Q: What does r2SCAN+rVV10 give for ZrTe5 (Cmcm)?
A: The volume is 33.9 Å³/atom.

Q: What does r2SCAN meta-GGA give for Ni21Ga2B6 (Fm-3m, no. 225)?
A: The volume is 9.6 Å³/atom.

Q: What does r2SCAN meta-GGA give for Ta5Si3N (P63/mcm, no. 193)?
A: The volume is 14.3 Å³/atom.

Task: estimate the r2SCAN meta-GGA result for PdIn2 (Fm-3m, no. 225).
Answer: volume 21.8 Å³/atom

Q: What does r2SCAN meta-GGA give for TaBSe (R-3m, no. 166)?
A: The volume is 15.6 Å³/atom.

Task: estimate the r2SCAN meta-GGA result for GaCrO3 (R-3, no. 148).
Answer: volume 9.7 Å³/atom

Task: estimate the r2SCAN meta-GGA result for Ag2CdSiTe4 (I-42m, no. 121).
Answer: volume 31.6 Å³/atom

Q: What does r2SCAN meta-GGA give for NaO3 (Imm2, no. 44)?
A: The volume is 12.9 Å³/atom.
Experimentally, it has a volume of 13.33 Å³/atom (diffraction).

Task: estimate the r2SCAN+rVV10 result for AgCdGaTe3 (Cc, no. 9).
Answer: volume 31.6 Å³/atom

Task: estimate the r2SCAN meta-GGA result for Y2Zr3Si4 (P41212).
Answer: volume 20.2 Å³/atom

Task: estimate the r2SCAN+rVV10 result for CoIn4 (P4/mmm, no. 123).
Answer: volume 22.6 Å³/atom

Task: estimate the r2SCAN meta-GGA result for Ta2Sb4O11 (P-1, no. 2).
Answer: volume 14.8 Å³/atom

Task: estimate the r2SCAN meta-GGA result for In8BiAs7 (F-43m).
Answer: volume 29.7 Å³/atom

Q: What does r2SCAN meta-GGA give for scheelite-type YAsO4 (I41/a)?
A: The volume is 11.7 Å³/atom.
Experiment gives YAsO4 (I41/amd) a volume of 12.40 Å³/atom (diffraction).

Q: What does r2SCAN meta-GGA give for Nd3W2N6 (I4/mmm, no. 139)?
A: The volume is 14.0 Å³/atom.

Q: What does r2SCAN meta-GGA give for Zr4GeC3 (P63/mmc, no. 194)?
A: The volume is 14.8 Å³/atom.

Q: What does rev-vdW-DF2 give for Ti3AlC2 MAX phase?
A: The volume is 12.6 Å³/atom.

Task: estimate the HSEsol result for Ag2SnTe2S (Cc, no. 9).
Answer: volume 28.9 Å³/atom

Task: estimate the r2SCAN meta-GGA result for TbFe2Al10 (Cmcm, no. 63).
Answer: volume 15.4 Å³/atom

Q: What does r2SCAN+U give for Li4Ti5V3O16 (P2/m)?
A: The volume is 10.5 Å³/atom.

Task: estimate the HSE06 hybrid DFT result for CuZn2GaTe4 (I-42m, no. 121).
Answer: volume 28.3 Å³/atom

Task: estimate the r2SCAN+rVV10 result for La2PbSi2 (Cmmm, no. 65).
Answer: volume 25.9 Å³/atom

Q: What does r2SCAN meta-GGA give for NbN (P-62m, no. 189)?
A: The volume is 11.5 Å³/atom.
In experiments on NbN (Fm-3m), the volume is 10.47 Å³/atom (diffraction).

Q: What does HSE06 hybrid DFT give for LaYO3 (Ibca, no. 73)?
A: The volume is 16.5 Å³/atom.

Q: What does r2SCAN meta-GGA give for Cu2BeSiTe4 (I-42m, no. 121)?
A: The volume is 25.1 Å³/atom.

Q: What does r2SCAN meta-GGA give for Er3RuC4 (Immm)?
A: The volume is 13.4 Å³/atom.

Task: estimate the r2SCAN meta-GGA result for InB3O6 (Pca21, no. 29).
Answer: volume 8.3 Å³/atom

Task: estimate the r2SCAN meta-GGA result for Nb8Tc (I4/mmm).
Answer: volume 17.5 Å³/atom

Q: What does r2SCAN meta-GGA give for Sc3NiAl3Ge2 (P-62m)?
A: The volume is 16.8 Å³/atom.

Task: estimate the r2SCAN meta-GGA result for ScTaGe (P4/nmm, no. 129).
Answer: volume 18.9 Å³/atom

Task: estimate the r2SCAN meta-GGA result for CaAs2 (I4122, no. 98).
Answer: volume 31.3 Å³/atom

Task: estimate the r2SCAN+rVV10 result for La2GeCl2 (P-3m1).
Answer: volume 28.8 Å³/atom